DFT results

Calculations on orthorhombic Bi1 Cu1 S3 Sr1 (Cmcm, No. 63) with MACE-MPA-0 (machine-learned potential) yield a cell volume per atom of 23.4 Å^3/atom.
Calculations on orthorhombic Cu1 Pd1 Sn8 (C222, No. 21) with r2SCAN meta-GGA yield a formation enthalpy of -0.01 eV atom⁻¹.
Calculations on orthorhombic ordered Mg0.5Zn0.5O (Pmn21, No. 31) (+2% (001) biaxial strain, out-of-plane dimension fixed) with GGA-PBEsol yield a mean NN distance of 1.999 angstrom, a shortest Zn–neighbor distance in the first coordination shell of 1.999 angstrom and a maximum first-shell Zn–neighbour separation r_max of 2.015 angstrom.
With MACE-MPA-0+D3(BJ) (machine-learned potential), we obtain for rhombohedral Ag1 Al1 O8 Pt3 (R3m, No. 160) a cell volume per atom of 11.8 Å^3/atom.
With rev-vdW-DF2, we obtain for rhombohedral ordered CdS0.5Se0.5 (R-3m, No. 166) a cell volume per atom of 22.1 Å^3/atom.
In experiments on Ba2SiO4 (Pnma) at ambient pressure, the volume is 15.84 Å³/atom (diffraction). Calculations on β-K2SO4-type Ba2SiO4 (P = 2 GPa) with PET-MAD-S 1.6 (machine-learned potential) yield a cell volume per atom of 15.6 Å^3/atom.
Experimentally, BiAlO3 (R3c) has a density of 8.201 g/cm³ (perovskite, from unit-cell volume) and a = 5.375, c = 13.391 Å (powder). With GGA-PBEsol, we obtain for rhombohedral perovskite BiAlO3 a density ρ of 8.595 g/cm^3, a mean NN distance of 1.977 angstrom, an a-axis length of 5.360 angstrom, a lattice parameter c of 13.23 angstrom and an average distance from the Al site to its 6 nearest neighbors of 1.921 angstrom.
Experiment gives HgGa2S4 (I-4) a volume of 22.21 Å³/atom (diffraction). With GGA-PBEsol, we obtain for HgGa2S4 (Ama2) a cell volume per atom of 22.6 Å^3/atom.